First-principles data

[OFR2] IrMg3O6 (space group R-3, no. 148), +2% equibiaxial strain in (0001), other strain components zero: density of states within about 0.4 eV of the Fermi energy = 0.634 states/eV per atom
[LDA] MoPt3S8 (space group C2/m, no. 12), in the MoPt3Se8 lattice (remark: doubtful: the average over energy may be far from the value at the Fermi level itself, and can even change the other way): density of states within about 0.4 eV of the Fermi energy = 0.369 states/eV per atom
[GGA-PBEsol] Hf2ZrW3N6 (space group P-62m): density of states within about 0.4 eV of the Fermi energy = 0.212 states/eV per atom
[BEEF-vdW] ordered In0.625Ga0.375Sb (space group C2/m, no. 12): density of states within about 0.4 eV of the Fermi energy = 0.594 states/eV per atom
[LDA] Rh2Si2U (space group Fmmm, no. 69): density of states within about 0.4 eV of the Fermi energy = 1.569 states/eV per atom, max. atomic spin moment m_s = 1.545 μB; vs experiment: Rh2Si2U (ThCr2Si2 type, I4/mmm): ordered moment = 2 μB (for U)
[vdW-DF-C09] ordered SrNiSn0.5Si1.5 (space group Cm, no. 8), uniaxial strain ∥ [100]: -1.5%: density of states within about 0.4 eV of the Fermi energy = 0.449 states/eV per atom
[vdW-DF-C09] Mo2WCo5Ni4 (space group Pmm2), at 6 GPa: density of states within about 0.4 eV of the Fermi energy = 1.109 states/eV per atom
[r2SCAN+D3(BJ)-ATM+SOC] Cd2La5Sn (space group I4/mcm, no. 140), (001) biaxial strain, ε = -2.4%: density of states within about 0.4 eV of the Fermi energy = 1.245 states/eV per atom
[GGA-PBEsol] CuO6SrTe (space group P-31m, no. 162): density of states within about 0.4 eV of the Fermi energy = 0.397 states/eV per atom, electron spin polarization in an energy window around E_F = 20.11 %, max. atomic spin moment m_s = 0.143 μB, total-energy difference E − E(ordered P312) = 231.7 meV per atom
[GGA-PBEsol] CaCo3CuB (space group P6/mmm), +0.75% biaxial strain in the (0001) plane: density of states within about 0.4 eV of the Fermi energy = 1.117 states/eV per atom, electron spin polarization in an energy window around E_F = -61.22 %, max. atomic spin moment m_s = 0.879 μB, strain-induced change in total energy = 0.892 meV per atom, direction-averaged in-plane stress σ_ip (positive for tension) = 1.392 GPa
[r²SCAN] Bi8CoRh2Zn (space group I4/mmm, no. 139): density of states within about 0.4 eV of the Fermi energy = 0.489 states/eV per atom
[r²SCAN] G-phase Al12Mn, uniaxial strain ∥ [111]: +0.75%: density of states within about 0.4 eV of the Fermi energy = 0.269 states/eV per atom, strain-induced change in total energy = 0.526 meV per atom, uniaxial stress (tension positive) = 1.404 GPa
[GGA-PBEsol] CdCr2VO6 (space group R3), R3 order with 75% unlike pairs: density of states within about 0.4 eV of the Fermi energy = 0.396 states/eV per atom, electron spin polarization in an energy window around E_F = 95.27 %, max. atomic spin moment m_s = 2.457 μB, relative energy vs. the R3 ordering with 100% heteroatomic pairs = 5.575 meV per atom
[HSE] AsP5Sc8Te2 (space group Immm, no. 71): density of states within about 0.4 eV of the Fermi energy = 0.226 states/eV per atom
[vdW-DF2] OSc4Zr (space group C2/c, no. 15), uniaxial strain ∥ [100]: +3%: density of states within about 0.4 eV of the Fermi energy = 1.234 states/eV per atom
[r²SCAN] Co2Fe4Ti7 (space group C2/m, no. 12), at 6 gigapascals (remark: doubtful): density of states within about 0.4 eV of the Fermi energy = 0.901 states/eV per atom, electron spin polarization in an energy window around E_F = -0.56 %, max. atomic spin moment m_s = 2.194 μB
[LDA] Ca2Hf2Ni11Pd (space group I4/mmm, no. 139): density of states within about 0.4 eV of the Fermi energy = 1.141 states/eV per atom, electron spin polarization in an energy window around E_F = -17.03 %, max. atomic spin moment m_s = 0.204 μB
[r²SCAN] ordered Sn2MgS1.5Se1.5 (space group C2/m, no. 12), at 6 gigapascals: density of states within about 0.4 eV of the Fermi energy = 0.065 states/eV per atom
[MS-PBEl] CoFeMnPt (space group Imm2, no. 44): density of states within about 0.4 eV of the Fermi energy = 0.935 states/eV per atom, max. atomic spin moment m_s = 3.199 μB
[r²SCAN] Al2AsBN2 (space group P3m1, no. 156): density of states within about 0.4 eV of the Fermi energy = 0.095 states/eV per atom
[r²SCAN] Li3MgPd18V2 (space group I4mm, no. 107): density of states within about 0.4 eV of the Fermi energy = 0.901 states/eV per atom, electron spin polarization in an energy window around E_F = 20.90 %, max. atomic spin moment m_s = 1.720 μB
[LAK] C3GePb8 (space group P3m1, no. 156), (0001) biaxial strain, ε = +0.5%: density of states within about 0.4 eV of the Fermi energy = 0.391 states/eV per atom
[SOGGA] W6Mo3Cr3C7N5 (space group P1): density of states within about 0.4 eV of the Fermi energy = 0.334 states/eV per atom
[AM05] Ba2Mg4Ni2ZnCd (space group P4mm), on the lattice of Ba2Mg4Au2ZnCd (remark: doubtful): density of states within about 0.4 eV of the Fermi energy = 0.706 states/eV per atom
[LDA] AsLa4S7 (space group P-4m2, no. 115): density of states within about 0.4 eV of the Fermi energy = 0.181 states/eV per atom
[r²SCAN] Al2CuNiRu2 (space group P4mm, no. 99), at 5 gigapascals: density of states within about 0.4 eV of the Fermi energy = 0.797 states/eV per atom
[HSE06+D3(BJ)] C10H6Cl2AgI4N2 (space group P-1, no. 2), in the C10H6Cl2CuI4N2 lattice: density of states within about 0.4 eV of the Fermi energy = 0.112 states/eV per atom
[r²SCAN] MnN (space group I4/mmm, no. 139): density of states within about 0.4 eV of the Fermi energy = 0.299 states/eV per atom, G_VRH = 129.5 GPa, Hill-averaged Young's modulus = 319.5 GPa, max. atomic spin moment m_s = 3.611 μB, ν (Hill average) = 0.234, longitudinal wave velocity of the polycrystalline aggregate = 7.745 km s⁻¹; vs experiment: MnN (theta-MnN, tetragonally distorted NaCl type, I4/mmm): ordered moment = 3.3 μB (for Mn, 300 K, neutron powder diffraction)
[r²SCAN] CuF6LiNa (space group P-31c, no. 163) (remark: doubtful: the average over energy may be far from the value at the Fermi level itself, and can even change the other way): density of states within about 0.4 eV of the Fermi energy = 0.314 states/eV per atom
[rMGGAC] FNiO3Pb2 (space group P4/nmm, no. 129): density of states within about 0.4 eV of the Fermi energy = 0.244 states/eV per atom, electron spin polarization in an energy window around E_F = 51.35 %, max. atomic spin moment m_s = 1.165 μB
[MS2] Ge2NbNi3 (space group P6_3/mmc, no. 194): density of states within about 0.4 eV of the Fermi energy = 0.611 states/eV per atom
[rev-vdW-DF2] Al2B5N4P3 (space group R3m), on the lattice of Al2B5N4As3: density of states within about 0.4 eV of the Fermi energy = 0.124 states/eV per atom